Simulation summary

We ran r2SCAN on CSi₃ [P6̄m2, hexagonal] (ε_biax = +0.75% in the (0001) plane) and found that its a is 3.447 Å, its c is 11.67 Å, its crystallographic density D_x is 2.663 g cm⁻³, its mean nearest-neighbour distance is 2.035 Å, its min. C–1NN distance is 1.919 Å and its maximum first-shell bond length around carbon is 2.067 Å.
When Ta4NbW [C2/m] (-0.8% biaxial strain in the (010) plane) is calculated with r2SCAN, the a is 10.31 Å, the lattice parameter b is 3.291 Å, the c is 6.525 Å, the crystallographic density D_x is 15.83 g cm⁻³, the mean nearest-neighbour distance is 2.795 Å and the min. Nb–1NN distance is 2.821 Å.
We ran HSE06 on ordered Mg₀.₅Cd₀.₂₅Hg₀.₂₅Te [P3m1, trigonal] and found that its a is 4.610 Å, its c is 15.03 Å, its crystallographic density D_x is 5.234 g cm⁻³, its mean nearest-neighbour distance is 2.817 Å, its min. Te–1NN distance is 2.806 Å and its maximum first-shell bond length around tellurium is 2.849 Å.
We ran r2SCAN on ordered Zn₀.₄Cd₀.₆S₀.₄Te₀.₆ [Imm2, orthorhombic] and found that its a is 4.320 Å, its lattice parameter b is 21.40 Å, its c is 6.126 Å, its crystallographic density D_x is 5.365 g cm⁻³ and its mean nearest-neighbour distance is 2.527 Å.
When Bi₂Ge₂O₇ [C2/m, monoclinic] (under 12 GPa) is calculated with r2SCAN, the a is 7.194 Å, the lattice parameter b is 7.523 Å, the c is 4.983 Å, the crystallographic density D_x is 8.369 g cm⁻³ and the mean nearest-neighbour distance is 1.829 Å.
When LaRh₂Zn₃ [P6/mmm, hexagonal] (under uniaxial strain of +2% in the [11̄00] direction) is calculated with r2SCAN, the a is 5.503 Å, the c is 4.075 Å, the crystallographic density D_x is 8.525 g cm⁻³, the mean nearest-neighbour distance is 2.667 Å, the min. Rh–1NN distance is 2.576 Å and the maximum first-shell bond length around rhodium is 2.577 Å.
We ran r2SCAN on ZrRhPdAu [Pmmm, orthorhombic] (under uniaxial strain of +0.8% in the [010] direction) and found that its a is 3.815 Å, its lattice parameter b is 4.052 Å, its c is 4.224 Å, its crystallographic density D_x is 12.65 g cm⁻³, its mean nearest-neighbour distance is 2.783 Å and its min. Zr–1NN distance is 2.783 Å.
When VFeIrPt [Pmmm, orthorhombic] is calculated with PBEsol (remark: doubtful), the a is 3.683 Å, the lattice parameter b is 3.764 Å, the c is 3.813 Å, the crystallographic density D_x is 15.52 g cm⁻³ and the mean nearest-neighbour distance is 2.633 Å.
When Sr₂IrZn [Amm2, orthorhombic] is calculated with r2SCAN, the a is 4.377 Å, the lattice parameter b is 4.551 Å, the c is 11.17 Å, the crystallographic density D_x is 6.460 g cm⁻³ and the mean nearest-neighbour distance is 2.810 Å.
We ran r2SCAN on Y₂C₃N₆ [C2/m, monoclinic] (ε_biax = -2.4% in the (001) plane) and found that its a is 13.95 Å, its lattice parameter b is 3.688 Å, its c is 5.259 Å, its crystallographic density D_x is 3.670 g cm⁻³, its mean nearest-neighbour distance is 1.422 Å and its min. N–1NN distance is 1.204 Å.
We ran r2SCAN on LaCdO₂Br [I4mm, tetragonal] and found that its a is 4.168 Å, its c is 12.39 Å, its crystallographic density D_x is 5.606 g cm⁻³, its mean nearest-neighbour distance is 2.502 Å and its average nearest-neighbor distance around Cd (CN = 4) is 2.225 Å.
When ordered SrZn₂Al₀.₅In₀.₅Si [C2, monoclinic] is calculated with r2SCAN, the a is 6.065 Å, the lattice parameter b is 11.10 Å, the c is 6.051 Å, the crystallographic density D_x is 5.174 g cm⁻³, the mean nearest-neighbour distance is 2.681 Å and the β (conventional cell) is 90.74 deg.
When PtSSe [P3m1, trigonal] is calculated with r2SCAN+D3(BJ), the a is 3.641 Å, the c is 5.141 Å, the crystallographic density D_x is 8.614 g cm⁻³, the mean nearest-neighbour distance is 2.441 Å and the average nearest-neighbor distance around Pt (CN = 6) is 2.452 Å.
When LaCuSi [P63/mmc] (-3% uniaxial strain along [11-20]) is calculated with r2SCAN, the a is 4.197 Å, the c is 8.508 Å, the crystallographic density D_x is 6.000 g cm⁻³, the mean nearest-neighbour distance is 2.656 Å, the min. La–1NN distance is 3.186 Å and the maximum first-shell bond length around lanthanum is 3.255 Å. In experiments on unstrained LaCuSi (P63/mmc), a = 4.265, c = 8.154 Å (diffraction).
We ran PBEsol on In₂SnS₅ [P1, triclinic] and found that its a is 6.307 Å, its lattice parameter b is 6.363 Å, its c is 6.656 Å, its crystallographic density D_x is 3.659 g cm⁻³, its mean nearest-neighbour distance is 2.404 Å and its average nearest-neighbor distance around S (CN = 2) is 2.449 Å.
We ran PBEsol on Ti4Ta4SiGe3 [Amm2] (+1.2% biaxial strain in the (100) plane) and found that its a is 5.288 Å, its lattice parameter b is 5.377 Å, its c is 14.25 Å, its crystallographic density D_x is 9.518 g cm⁻³, its mean nearest-neighbour distance is 2.626 Å and its min. Ge–1NN distance is 2.616 Å.